First-principles data

Compound, Symmetry, Case, Method, Remark, Result, experiment
1T-hafnium diselenide, P-3m1, at 300 kelvin, r²SCAN+rVV10, -, "median v_g (heat carriers, highest-κ direction) 2.0 km/s; median phonon scattering time for heat-carrying modes in the direction of best heat conduction 21 ps", -
NaSb, P21/c, -, r²SCAN + SOC, "The undoped crystal's own electrons and holes change the coefficient by 10 μV/K or more up to 10¹⁸ per cm³ at 600 K and up to 10¹⁹ at 900 K, and the second set's often at heavier doping and lower temperature too. Those values, of which some even have their sign reversed, hang on the gap, and on giving electrons and holes the same relaxation time. r2SCAN usually makes a gap too narrow. HSE06 gives these bands a gap of 0.89 eV", 600 K conductivity-to-relaxation-time ratio (undoped) 0.0087 ×10¹⁸ per Ω m s; 900 K conductivity-to-relaxation-time ratio (undoped) 0.14 ×10¹⁸ per Ω m s, -
manganese(II) hexafluoroarsenate (Mn(AsF6)2), I-42d, -, r²SCAN+U, -, net spin moment 0.0 μ_B/atom, -
Ga2CaTe4, Cccm, -, r²SCAN+rVV10, -, u_rms(Te) along a at 298 K 0.111 angstrom; u_rms(Te) along b at 298 K 0.116 angstrom; rms vibrational amplitude of tellurium in the c direction at 298 K 0.114 angstrom, -
SnZnTb, P63/mmc, -, DFT (r2SCAN), -, electron-phonon resistivity at 300 K 30 μΩ-cm, -
Cr3Pt, Pm-3n, -, DFT (r2SCAN), without LO-TO splitting, highest-frequency Γ mode without LO–TO splitting 280 cm⁻¹, -
Cu2CdSiSe2S2, C2, -, DFT (r2SCAN), -, distance between the nearest silicon and sulfur atoms 2.16 angstrom; distance between the nearest copper and sulfur atoms 2.28 angstrom; distance between the nearest silicon and selenium atoms 2.29 angstrom; distance between the nearest cadmium and sulfur atoms 2.56 angstrom, -
terbium stannate (Tb2Sn2O7), Fd-3m, at 300 kelvin, DFT (r2SCAN), -, wavenumber below which modes carry 50% of the heat in a polycrystal with 100 nm grains 68 cm⁻¹; wavenumber below which modes carry 90% of the heat in a polycrystal with 100 nm grains 261 cm⁻¹, -
pyrite-type tin dioxide, -, mobile holes (h⁺), HSE06 + SOC, -, Seebeck coefficient α for a doping density of 1e+18/cm³ at 600 K 860 μV/K; Seebeck coefficient α for a doping density of 1e+19/cm³ at 600 K 661 μV/K; Seebeck coefficient α for a doping density of 1e+20/cm³ at 600 K 463 μV/K; Seebeck coefficient α for a doping density of 1e+21/cm³ at 600 K 264 μV/K, -
WBa2O5, Pnma, -, DFT (r2SCAN), -, maximum phonon frequency 846 cm⁻¹; highest Γ-point LO phonon wavenumber 846 cm⁻¹; average phonon frequency ⟨ω⟩ 301 cm⁻¹; Debye temp. (from avg. phonon frequency) 578 K; largest phonon DOS gap 57 cm⁻¹; vibrational energy at 0 K 56.1 meV per atom, -
AuCuF6, R-3, -, DFT (r2SCAN), -, specific heat capacity at constant volume c_V (T = 298 K) 0.458 kJ/(kg K), -
W3MoSe6S2, P3m1, -, r²SCAN and r²SCAN+rVV10, -, n_o 3.821; refractive index n_c (E ∥ c) 2.490, -
ordered GeSe0.5S0.5, R3m, -, r²SCAN+rVV10, -, mean atomic volume 25 Å3/atom, -
BiCu(PO4)2, P21/m, -, DFT (r2SCAN), has imaginary modes; without LO-TO splitting, highest-frequency Γ mode without LO–TO splitting 1087 cm⁻¹, -
FeLiSi2O6 pyroxene, P21/c, at 600 kelvin, r²SCAN+U, -, force from third-order IFCs as % of that from second-order IFCs at classical thermal displacements 20; percent 4-phonon contribution to τ⁻¹ of heat-carrying phonons 19; percentage contribution of tunneling to thermal conductivity 37, -
LiZnPO4·H2O, Pna21, holes, r²SCAN + SOC, "The holes are so heavy that they may hop rather than move in bands, which the calculation assumes", Seebeck coefficient α for a doping density of 1e+18/cm³ at 600 K 807 μV/K; Seebeck coefficient α for a doping density of 1e+19/cm³ at 600 K 609 μV/K; Seebeck coefficient α for a doping density of 1e+20/cm³ at 600 K 410 μV/K; Seebeck coefficient α for a doping density of 1e+21/cm³ at 600 K 210 μV/K, -
Li2CdSiS4, Pmn21, holes, HSE06 + SOC, -, Seebeck coefficient α for a doping density of 1e+18/cm³ at 300 K 616 μV/K; Seebeck coefficient α for a doping density of 1e+19/cm³ at 300 K 419 μV/K; Seebeck coefficient α for a doping density of 1e+20/cm³ at 300 K 229 μV/K; Seebeck coefficient α for a doping density of 1e+21/cm³ at 300 K 65 μV/K, -
copper(I) vanadate (Cu3VO4), I-42m, -, HSE06 + SOC, -, "intrinsic charge-carrier density (n_i, 900 K) 7.1e+15 cm⁻³", -
nickel phosphorus trisulfide (NiPS3), C2/m, at 600 kelvin, r²SCAN+rVV10, -, median heat-carrier MFP 28 nm; median speed of heat-carrying phonons 3.6 km/s; median lifetime of the phonons responsible for heat conduction 7.6 ps, -
NaSrAs, P-62m, holes, HSE06 + SOC, -, Seebeck coefficient α for a doping density of 1e+18/cm³ at 600 K 559 μV/K; Seebeck coefficient α for a doping density of 1e+19/cm³ at 600 K 364 μV/K; Seebeck coefficient α for a doping density of 1e+20/cm³ at 600 K 193 μV/K; Seebeck coefficient α for a doping density of 1e+21/cm³ at 600 K 111 μV/K, -
NaCuSO4F, C2/c, -, DFT (r2SCAN), -, distance between the nearest sulfur and oxygen atoms 1.47 angstrom; distance between the nearest copper and fluorine atoms 1.88 angstrom; distance between the nearest sodium and fluorine atoms 2.20 angstrom, -
Ga6Fe6Sc, Immm, -, DFT (r2SCAN), -, Sc root mean square displacement (1D RMSD) at 298 K 0.093 angstrom; Fe root mean square displacement (1D RMSD) at 298 K 0.065 angstrom; Ga root mean square displacement (1D RMSD) at 298 K 0.081 angstrom, -
GaCa6N5, P63/mcm, n-type conduction, HSE06 + SOC, -, Seebeck coefficient α for a doping density of 1e+18/cm³ at 900 K -517 μV/K; Seebeck coefficient α for a doping density of 1e+19/cm³ at 900 K -321 μV/K; Seebeck coefficient α for a doping density of 1e+20/cm³ at 900 K -145 μV/K, -
Ba2HfTiN4, P4mm, -, hybrid DFT (HSE06), -, electronic contribution to the dielectric constant 6.36; RI 2.52; optical birefringence 0.068; reflectivity below the band gap 0.187; electronic contribution to the polarizability 20.7 Å³ per formula unit, -
La3Si2O7Cl3, P21, -, DFT (r2SCAN), -, distance between the nearest silicon and oxygen atoms 1.60 angstrom; distance between the nearest lanthanum and oxygen atoms 2.33 angstrom; distance between the nearest lanthanum and chlorine atoms 2.89 angstrom, -
Mg2Ba3Sb4, C2/m, -, r²SCAN+rVV10, -, u_rms(Sb) along a at 298 K 0.106 angstrom; u_rms(Sb) along b at 298 K 0.113 angstrom; rms vibrational amplitude of antimony in the c direction at 298 K 0.107 angstrom, -
ZnNdAsO, P4/nmm, -, DFT (r2SCAN), 4f levels left out, calculated direct gap E_g^dir 1.20 eV, band gap = 1.9 eV (optical)
Sr3BaSb2O, I4mm, -, r²SCAN + SOC, "The undoped crystal's own electrons and holes change the coefficient by 10 μV/K or more up to 10¹⁸ per cm³ at 900 K, and the second set's often at heavier doping and lower temperature too. Those values hang on the gap, and on giving electrons and holes the same relaxation time. r2SCAN usually makes a gap too narrow. HSE06 gives these bands a gap of 1.13 eV", intrinsic Seebeck coefficient along the a axis at 600 K -118 μV/K; intrinsic Seebeck coefficient along the a axis at 900 K -125 μV/K; Seebeck coefficient along c at zero doping and T = 600 K -760 μV/K; Seebeck coefficient along c at zero doping and T = 900 K -502 μV/K, -
ordered Mg0.75Zn0.25S, P-43m, -, DFT (r2SCAN), signs depend on the cell's orientation, piezoelectric coefficient e14 0.27 C m⁻², -
silver gallium telluride (AgGaTe2), I-42d, n-type conduction, r²SCAN + SOC, "The undoped crystal's own electrons and holes change the coefficient by 10 μV/K or more up to 10¹⁸ per cm³ at 900 K, and the second set's often at heavier doping and lower temperature too. Those values hang on the gap, and on giving electrons and holes the same relaxation time. r2SCAN usually makes a gap too narrow. HSE06 gives these bands a gap of 1.05 eV", maximum PF/τ at 300 K 1.1 ×10¹⁰ W/(m K² s); maximum PF/τ at 600 K 9.3 ×10¹⁰ W/(m K² s); maximum PF/τ at 900 K 26 ×10¹⁰ W/(m K² s), -
Zn4P6N12Te, I-43m, -, DFT (r2SCAN), -, distance between the nearest phosphorus and nitrogen atoms 1.63 angstrom; distance between the nearest zinc and nitrogen atoms 2.02 angstrom; distance between the nearest zinc and tellurium atoms 2.59 angstrom, -
CrB-type yttrium monosilicide, -, -, DFT (r2SCAN), -, Si–Si nearest-neighbor distance 2.50 angstrom; distance between the nearest yttrium and silicon atoms 2.96 angstrom, -